Calculated properties

ordered Ca$_{0.25}$Ba$_{0.75}$ (space group Pm$\bar{3}$m) was studied in PET-OMAD-S (machine-learned potential), where its volume equals 53.9 Å³ per atom.
Within PBEsol, ordered Ga$_{0.5}$Al$_{0.5}$N (space group P3m1) ((0001) in-plane biaxial strain of +1%) is found to have a volume of 11.1 Å³ per atom.
Within GFN1-xTB (tight binding), rock-salt PbSe (space group Fm-3m) is found to have a volume of 26.0 Å³ per atom. Experiment gives it a volume of 28.67 Å³/atom (298 K, diffraction).
KLaO$_{2}$ (space group R$\bar{3}$m) was studied in WC, where its volume equals 18.3 Å³ per atom. Experimentally, KLaO2 (R-3m) has a volume of 18.49 Å³/atom (diffraction).
Within MACE-MPA-0 (machine-learned potential), ε-Ti2N (space group P42/mnm) (+1.2% biaxial strain in the (001) plane) is found to have a volume of 12.5 Å³ per atom. In the lab, unstrained Ti2N (P42/mnm) shows a volume of 12.37 Å³/atom (diffraction).
Within PBE, AlB2-type TaB$_{2}$ (space group P6/mmm) is found to have a volume of 9.2 Å³ per atom. Experiment gives it a volume of 8.93 Å³/atom (diffraction).
Within PET-MAD-S 1.6+D3(BJ) (machine-learned potential), B3 AlP is found to have a volume of 20.2 Å³ per atom.
Within PBE, hexagonal HfB$_{2}$ (ε_[0001] = -0.8%, uniaxial) is found to have a volume of 9.9 Å³ per atom. When unstrained HfB2 (P6/mmm) is measured, the volume is 9.90 Å³/atom (diffraction).
Within PBEsol, tetragonal GeS$_{2}$ (space group I$\bar{4}$2d) is found to have a volume of 23.3 Å³ per atom. In experiments on GeS2 (I-42d), the volume is 22.88 Å³/atom (diffraction).
Na2HgO2 (space group I4/mmm) (at 7.5 GPa) was studied in PET-OMAD-S (machine-learned potential), where its volume equals 13.6 Å³ per atom. Measurements on Na2HgO2 (I4/mmm) at ambient pressure find a volume of 15.49 Å³/atom (diffraction).
tetragonal SrC$_{2}$ was studied in PBEsol, where its volume equals 18.4 Å³ per atom. Measurements on it find a volume of 19.09 Å³/atom (diffraction).
RuCoSi (space group F$\bar{4}$3m) was studied in PET-OMat-S (machine-learned potential), where its volume equals 13.8 Å³ per atom.